Simulation summary

As measured, KTaO3 (Pm-3m) has a shear modulus of 124 GPa, a Young's modulus of 316 GPa, a Poisson's ratio of 0.27, a C11 of 393.6 GPa and a C12 of 102.7 GPa (cubic perovskite, single crystal, Brillouin scattering). We ran revPBE on cubic perovskite potassium tantalate and found that its isotropic shear modulus is 119 GPa, its isotropic Young's modulus is 292 GPa, its isotropic Poisson's ratio is 0.227, its elastic constant C11 is 391 GPa, its elastic constant C12 is 72.0 GPa and its elastic constant C13 is 72.0 GPa.
When Li2B4O7 (I41cd) is measured, the C11 is 130.9 GPa (tetragonal), the C12 is 1.5 GPa (tetragonal) and the C13 is 30 GPa (single crystal). We ran DFT (r2SCAN) on tetragonal lithium tetraborate in I4_1cd, #110 and found that its isotropic shear modulus is 45.7 GPa, its isotropic Young's modulus is 100 GPa, its isotropic Poisson's ratio is 0.0971, its elastic constant C11 is 132 GPa, its elastic constant C12 is -1.7 GPa and its elastic constant C13 is 24.8 GPa.
When LaPdBi (F-43m) is measured, the Young's modulus is 83 GPa (half-Heusler, polycrystal, spark plasma sintered, PEM). When LaPdBi in F-43m is calculated with DFT (PBEsol), the isotropic shear modulus is 36.4 GPa, the isotropic Young's modulus is 94.9 GPa, the isotropic Poisson's ratio is 0.303, the elastic constant C11 is 142 GPa, the elastic constant C12 is 49.6 GPa and the elastic constant C13 is 49.6 GPa.
Measurements on ZrFe2 (Fd-3m) find a shear modulus of 73.9 GPa (polycrystal, sound velocities), a Young's modulus of 186 GPa (polycrystal, sound velocities) and a Poisson's ratio of 0.26 (polycrystal, derived from the sound-velocity E and G of Okada et al.). We ran DFT (PBE) on C15 ZrFe2 and found that its isotropic shear modulus is 71.7 GPa, its isotropic Young's modulus is 186 GPa, its isotropic Poisson's ratio is 0.296, its elastic constant C11 is 227 GPa, its elastic constant C12 is 114 GPa and its elastic constant C13 is 114 GPa.
We ran revTPSS on sphene (calcium titanium silicate) in C2/c, #15 and found that its isotropic shear modulus is 69.6 GPa, its isotropic Young's modulus is 176 GPa, its isotropic Poisson's ratio is 0.267, its elastic constant C11 is 196 GPa, its elastic constant C12 is 74.6 GPa and its elastic constant C13 is 58.9 GPa.
When orthorhombic lithium gallate in Pna2_1, #33 is calculated with optB88-vdW, the isotropic shear modulus is 47.6 GPa, the isotropic Young's modulus is 122 GPa, the isotropic Poisson's ratio is 0.277, the elastic constant C11 is 171 GPa, the elastic constant C12 is 69.7 GPa and the elastic constant C13 is 52.8 GPa.
We ran DFT (PBE) on huebnerite manganese tungstate and found that its isotropic shear modulus is 48.3 GPa, its isotropic Young's modulus is 128 GPa, its isotropic Poisson's ratio is 0.322, its elastic constant C11 is 181 GPa, its elastic constant C12 is 74.5 GPa and its elastic constant C13 is 92.6 GPa.
In the lab, HgIn2Te4 (I-42m) shows a C11 of 43.1 GPa (defect stannite, single crystal, 77 K or room temperature, ultrasonic pulse superposition), a C12 of 25.4 GPa (defect stannite, single crystal, 77 K, ultrasonic) and a C13 of 21.8 GPa (defect stannite, single crystal, ultrasonic pulse superposition). When tetragonal HgIn2Te4 in I-42m, #121 is calculated with RPBE, the isotropic shear modulus is 10.7 GPa, the isotropic Young's modulus is 26.6 GPa, the isotropic Poisson's ratio is 0.238, the elastic constant C11 is 27.3 GPa, the elastic constant C12 is 15.7 GPa and the elastic constant C13 is 10.7 GPa.
When cubanite (CuFe2S3) in Pnma is calculated with AM05 (remark: it relaxed far from the starting structure), the isotropic shear modulus is 29.9 GPa, the isotropic Young's modulus is 77.3 GPa, the isotropic Poisson's ratio is 0.293, the elastic constant C11 is 134 GPa, the elastic constant C12 is 22.1 GPa and the elastic constant C13 is 40.3 GPa.
Experiment gives Bi (R-3m) a shear modulus of 12.4 GPa (rhombohedral), a Young's modulus of 32 GPa (rhombohedral), a Poisson's ratio of 0.33 (isotropic), a C11 of 63.5 GPa (single crystal, 301 K, adiabatic), a C12 of 24.7 GPa (single crystal, 300 K) and a C13 of 24.7 GPa (trigonal, single crystal, 298 K, adiabatic). When bismuth-I is calculated with revPBE, the isotropic shear modulus is 10.1 GPa, the isotropic Young's modulus is 26.5 GPa, the isotropic Poisson's ratio is 0.307, the elastic constant C11 is 59.6 GPa, the elastic constant C12 is 20.6 GPa and the elastic constant C13 is 15.5 GPa.
Measurements on MgAl2O4 (Fd-3m) find a shear modulus of 108.5 GPa (spinel, 298 K, isotropic average), a Young's modulus of 238 GPa (spinel, ceramic, 298 K), a Poisson's ratio of 0.26 (spinel, polycrystal, 293 K), a C11 of 282.9 GPa (spinel, single crystal, 298 K, adiabatic, synthetic crystal, ultrasonic pulse-echo-overlap) and a C12 of 157 GPa (single crystal, 295 K, Brillouin scattering). We ran SCAN on MgAl2O4 spinel in Fd-3m and found that its isotropic shear modulus is 108 GPa, its isotropic Young's modulus is 277 GPa, its isotropic Poisson's ratio is 0.276, its elastic constant C11 is 291 GPa, its elastic constant C12 is 164 GPa and its elastic constant C13 is 164 GPa.
We ran optB88-vdW on hexagonal chromium gallium carbide in P6_3/mmc, #194 and found that its isotropic shear modulus is 110 GPa, its isotropic Young's modulus is 271 GPa, its isotropic Poisson's ratio is 0.228, its elastic constant C11 is 301 GPa, its elastic constant C12 is 78.8 GPa and its elastic constant C13 is 109 GPa.
As measured, Ho (P63/mmc) has a shear modulus of 26.7 GPa (hcp), a Young's modulus of 67.08 GPa (A3 (hexagonal)), a Poisson's ratio of 0.231 (hcp), a C11 of 76.5 GPa (hexagonal, single crystal, 298 K), a C12 of 26 GPa (α, hcp, single crystal, 300 K, adiabatic) and a C13 of 21 GPa (hexagonal, single crystal, 298 K). We ran OFR2 on hcp holmium and found that its isotropic shear modulus is 30.2 GPa, its isotropic Young's modulus is 74.0 GPa, its isotropic Poisson's ratio is 0.226, its elastic constant C11 is 85.8 GPa, its elastic constant C12 is 25.9 GPa and its elastic constant C13 is 22.9 GPa.
Experiment gives ZrNiSn (F-43m) a shear modulus of 75.1 GPa (half-Heusler, isotropic polycrystal, printed as c44, RUS), a Young's modulus of 187.7 GPa (half-Heusler, polycrystal, hot-pressed, RUS) and a Poisson's ratio of 0.262 (half-Heusler, polycrystal, RUS). We ran r2SCANh on half-Heusler zirconium nickel tin in F-43m, #216 and found that its isotropic shear modulus is 84.3 GPa, its isotropic Young's modulus is 210 GPa, its isotropic Poisson's ratio is 0.243, its elastic constant C11 is 265 GPa, its elastic constant C12 is 71.1 GPa and its elastic constant C13 is 71.1 GPa.
Experimentally, NbC (Fm-3m) has a shear modulus of 188 GPa (B1, 300 K), a Young's modulus of 580 GPa, a Poisson's ratio of 0.22 (298 K), a C11 of 620 GPa (rock salt, single crystal) and a C12 of 200 GPa (rock salt, single crystal). When rock-salt niobium carbide is calculated with PBE0, the isotropic shear modulus is 236 GPa, the isotropic Young's modulus is 573 GPa, the isotropic Poisson's ratio is 0.215, the elastic constant C11 is 755 GPa, the elastic constant C12 is 124 GPa and the elastic constant C13 is 124 GPa.
Experimentally, GaN (P63mc) has a shear modulus of 123 GPa (isotropic average of measured elastic constants), a Young's modulus of 294 GPa, a Poisson's ratio of 0.18 (single crystal, 298 K), a C11 of 390 GPa (wurtzite, single crystal, bulk), a C12 of 145 GPa (wurtzite, single crystal, bulk) and a C13 of 106 GPa (wurtzite, single crystal, bulk). When wurtzite GaN in P63mc is calculated with BLYP, the isotropic shear modulus is 105 GPa, the isotropic Young's modulus is 257 GPa, the isotropic Poisson's ratio is 0.226, the elastic constant C11 is 309 GPa, the elastic constant C12 is 95.9 GPa and the elastic constant C13 is 64.5 GPa.